{"formula": "monoclinic Ba2Ca(BO3)2", "sg": "C2/m", "xc": "PBE0", "volume per atom [Å³ per atom]": 13.9, "expt.": "volume = 13.76 Å³/atom (diffraction)"}
{"formula": "orthorhombic molybdenum sesquioxide", "sg": "Pbcn", "xc": "r2SCAN+U", "volume per atom [Å³ per atom]": 11.6}
{"formula": "tetragonal W8MnAl", "sg": "P4/m", "xc": "DFT-r2SCAN", "volume per atom [Å³ per atom]": 15.6}
{"formula": "tetragonal Ca8AuB5N10", "sg": "P4/mmm", "xc": "DFT-r2SCAN", "volume per atom [Å³ per atom]": 15.1}
{"formula": "monoclinic MnSn2S2Cl2", "sg": "C2/m", "xc": "r2SCAN+rVV10", "volume per atom [Å³ per atom]": 25.1}
{"formula": "Mg2Ge3O8", "sg": "C2/m", "xc": "DFT-HSE06", "volume per atom [Å³ per atom]": 10.3}
{"formula": "trigonal PdAlTe2", "sg": "P-3m1", "xc": "r2SCAN+rVV10", "volume per atom [Å³ per atom]": 27.8}
{"formula": "BaCaPt4", "sg": "F-43m", "xc": "DFT-PBEsol", "volume per atom [Å³ per atom]": 19.4}